First-principles data

Formula	Space group	Case	Theory	Remark	Result	lab value
Li2TaNbO6	P4/m	-	PBEsol	-	computed bandgap 2.0 eV	-
manganese aluminum boride MAB phase	Cmmm	-	LDA	-	net spin moment 0.0 μ_B/atom	-
rhombohedral CrNbCSi	R3m	at 1.5 GPa	PBEsol	-	average volume per atom 12 Å3/atom	-
monoclinic Zn2Al5	C2/m	-1.5% equibiaxial strain in (001)	r²SCAN	doubtful	elastic strain energy 2.424 meV per atom	-
orthorhombic ordered Ge0.5Si0.5O2	Cmmm	-	PBEsol	-	orientationally averaged effective hole mass (harmonic average) 1.293 m0	-
tetragonal MnHgTe2	P-4m2	-	MACE-MPA-0 (machine-learned potential)	not the ground state	G_Hill 13.36 GPa; Young's modulus E in the Hill approximation 36.08 GPa; stiffness matrix element C11 63.09 GPa; stiffness matrix element C12 22.66 GPa; stiffness matrix element C13 34.32 GPa; stiffness matrix element C33 52.69 GPa	-
monoclinic ordered Si0.5Ge0.5	Cm	uniaxially strained by +1.5% along [100]	GLLB-SC	-	computed minimum vertical band gap 0.623 eV	-
orthorhombic ordered Sn0.5Ge0.25Si0.25O2	Pmmm	-	MACE-MPA-0 (machine-learned potential)	-	lowest zone-center optical phonon frequency (negative if imaginary) 30.58 cm^-1	-
33R-SiC	R3m	+3% uniaxial strain along [11-20]	PBEsol	-	average volume per atom 11 Å3/atom	unstrained SiC (P3m1): volume = 10.34 Å³/atom (diffraction)
trigonal Na2MnN2	P-3m1	-	PBEsol	-	electronic density of states near the Fermi level (within about 0.2 eV) 0.370 states/eV per atom; degree of spin polarisation around EF 45.12 %; highest spin moment of any atom 2.326 Bohr magnetons	-
Ni2AuSn	P4/mmm	-	LDA	-	E_f -0.2 eV atom⁻¹	-
vacancy-ordered double perovskite Cs2SnCl6	Fm-3m	-	HSE06@PBE	-	computed minimum vertical band gap 3.988 eV	band gap = 3.9 eV (vacancy-ordered double perovskite)